cubic molybdenum aluminum selenide (Mo$_{4}$AlSe$_{8}$) (space group F$\bar{4}$3m) (Imm2 before geometry optimization) was studied in PET-OMat-S (machine-learned potential) (remark: doubtful: the cell's symmetry or starting geometry may have kept it from a lower structure), where its formation energy from the elements equals -0.65 eV atom⁻¹.

tetragonal barium lanthanum nickel oxide (BaLaNi$_{2}$O$_{6}$) (space group P4/mmm) was studied in r2SCAN meta-GGA, where its formation energy from the elements equals -2.10 eV atom⁻¹.

trigonal V$_{2}$S$_{2}$SeTe (space group P3m1) was studied in PBE+D3(BJ), where its formation energy from the elements equals -0.72 eV atom⁻¹.

monoclinic MgZnGe$_{2}$O$_{6}$ (space group Cm) was studied in DFT (PBE) (remark: doubtful: it includes the strain energy of another functional's geometry), where its formation energy from the elements equals -1.79 eV atom⁻¹.

Within PET-OMat-S (machine-learned potential), SnGe2Te2Se (space group P1) is found to have a formation energy from the elements of -0.20 eV atom⁻¹.

Within r2SCAN meta-GGA, trigonal magnesium cadmium calcium selenide (MgCdCa$_{8}$Se$_{10}$) (space group P3m1) is found to have a formation energy from the elements of -1.92 eV atom⁻¹.

Within DFT (PBE), tetragonal cesium lead zinc bromide (Cs$_{2}$PbZnBr$_{6}$) (space group P4/mmm) (remark: doubtful: it includes the strain energy of another functional's geometry) is found to have a formation energy from the elements of -1.43 eV atom⁻¹.

A free-standing 2D crystal of zirconium titanium sulfide (Zr$_{3}$TiS$_{8}$) was studied in DFT (PBE), where its formation energy from the elements equals -1.49 eV atom⁻¹.

Within r2SCAN meta-GGA, hexagonal AlB$_{3}$N$_{4}$ (space group P$\bar{6}$m2) (remark: doubtful: it includes the strain energy of another functional's geometry) is found to have a formation energy from the elements of -0.73 eV atom⁻¹.

Within PET-MAD-S 1.6 (machine-learned potential), tetragonal SiIn (space group I$\bar{4}$m2) is found to have a formation energy from the elements of 0.44 eV atom⁻¹.

InAlSb2 (space group R-3m) was studied in r2SCAN+D4 (remark: doubtful: it includes the strain energy of another functional's geometry), where its formation energy from the elements equals 0.00 eV atom⁻¹.

trigonal titanium tin sulfide (TiSnS$_{4}$) (space group P$\bar{3}$m1) was studied in PBE+D3(BJ), where its formation energy from the elements equals -0.95 eV atom⁻¹.

tetragonal copper bismuth oxide (CuBiO$_{2}$) (space group P4mm) was studied in PBE+D3(BJ), where its formation energy from the elements equals -0.71 eV atom⁻¹.

Within DFT (PBE), monoclinic tantalum titanium silicide (TaTi$_{3}$Si$_{4}$) (space group Pm) (remark: doubtful: it includes the strain energy of another functional's geometry) is found to have a formation energy from the elements of -0.69 eV atom⁻¹.

rhombohedral scandium indium aluminum nitride (Sc$_{3}$InAlN$_{5}$) (space group R3m) was studied in DFT-LDA (remark: doubtful: it includes the strain energy of another functional's geometry), where its formation energy from the elements equals -1.63 eV atom⁻¹.

ZrS (space group P63/mmc) was studied in DFT-LDA, where its formation energy from the elements equals -1.93 eV atom⁻¹.

hexagonal RhCu intermetallic (space group P$\bar{6}$m2) was studied in r2SCAN meta-GGA (remark: doubtful: it includes the strain energy of another functional's geometry), where its formation energy from the elements equals 0.09 eV atom⁻¹.

Within SevenNet-l3i5 (machine-learned potential), RhCuAl3 (space group P-3m1) is found to have a formation energy from the elements of -0.59 eV atom⁻¹.

Within DFT-LDA, Ge2BiSbTe5 (space group R3m) (remark: doubtful: it includes the strain energy of another functional's geometry) is found to have a formation energy from the elements of -0.11 eV atom⁻¹.

Within DFT (PBEsol), tetragonal Ag$_{2}$Cu$_{2}$SeTe (space group P4mm) is found to have a formation energy from the elements of -0.01 eV atom⁻¹.

Within DFT (PBEsol), cubic perovskite lead metastannate (starting from the Pm-3m structure) is found to have a formation energy from the elements of -1.46 eV atom⁻¹.

monoclinic AlB$_{4}$P$_{5}$ (space group Cm) was studied in PET-OMAD-S (machine-learned potential) (remark: doubtful: the cell isn't fully relaxed), where its formation energy from the elements equals -0.33 eV atom⁻¹.

monoclinic ZrSi$_{3}$Ge$_{4}$ (space group Cm) was studied in PBE+rVV10L (remark: doubtful: it includes the strain energy of another functional's geometry), where its formation energy from the elements equals -0.06 eV atom⁻¹.

Within r2SCAN meta-GGA, orthorhombic GeSiO$_{4}$ (space group Cmmm) (remark: doubtful: it includes the strain energy of another functional's geometry) is found to have a formation energy from the elements of -2.29 eV atom⁻¹.

A free-standing 2D crystal of TiZr$_{2}$S$_{4}$Se$_{2}$ was studied in r2SCAN meta-GGA (remark: doubtful: it includes the strain energy of another functional's geometry), where its formation energy from the elements equals -1.62 eV atom⁻¹.

Within DFT (PBE), trigonal zirconium tungsten aluminum carbide (ZrWAlC) (space group P$\bar{3}$m1) (P3m1 ordered phase, 17% dissimilar pairs) (remark: doubtful: it includes the strain energy of another functional's geometry) is found to have a formation energy from the elements of -0.39 eV atom⁻¹.

Within rev-vdW-DF2, CdMgTe2 (space group P-6m2) is found to have a formation energy from the elements of -0.40 eV atom⁻¹.

trigonal Tl$_{2}$As$_{2}$TiS$_{6}$ (space group P$\bar{3}$) was studied in PET-MAD-S 1.6 (machine-learned potential), where its formation energy from the elements equals -0.69 eV atom⁻¹.

HfVS4 (space group Pc) was studied in MACE-MPA-0 (machine-learned potential), where its formation energy from the elements equals -1.02 eV atom⁻¹.

tetragonal vanadium chromium oxide (VCr$_{2}$O$_{6}$) (space group P$\bar{4}$2$_{1}$m) was studied in DFT (PBEsol), where its formation energy from the elements equals -2.17 eV atom⁻¹.

monoclinic Hf$_{4}$S$_{3}$Se$_{3}$Te$_{2}$ (space group Pm) was studied in PBE+D3(BJ), where its formation energy from the elements equals -1.32 eV atom⁻¹.

Measurements on In4Te3 (Pnnm) find a formation enthalpy of -235.5 kJ/mol, or -0.3487 eV/atom (powder, 298.15 K, bomb calorimetry of the reaction with Te to InTe). rhombohedral tetraindium tritelluride (In$_{4}$Te$_{3}$) (space group R$\bar{3}$m) was studied in DFT-LDA (remark: doubtful: it includes the strain energy of another functional's geometry), where its formation energy from the elements equals -0.24 eV atom⁻¹.